Formula; Symmetry; System; Method; Remark; Volume [Å³/atom]; experiment
rhombohedral B2PSb; R3m; +0.5% uniaxial strain along [0001]; PET-OMat-S+D3(BJ) (machine-learned potential); -; 14.6; -
Si2CSn; Fmm2; +1.2% biaxial strain in the (001) plane; DFT (PBEsol); -; 18.8; -
tetragonal lanthanum vanadate; I4_1/amd; at 4.5 GPa; hybrid DFT (HSE06); -; 14.6; LaVO4 (P21/c) at ambient pressure: volume = 13.90 Å³/atom (293 K, diffraction)
Se; R-3; -; rev-vdW-DF2; doubtful; 26.8; volume = 27.51 Å³/atom (diffraction)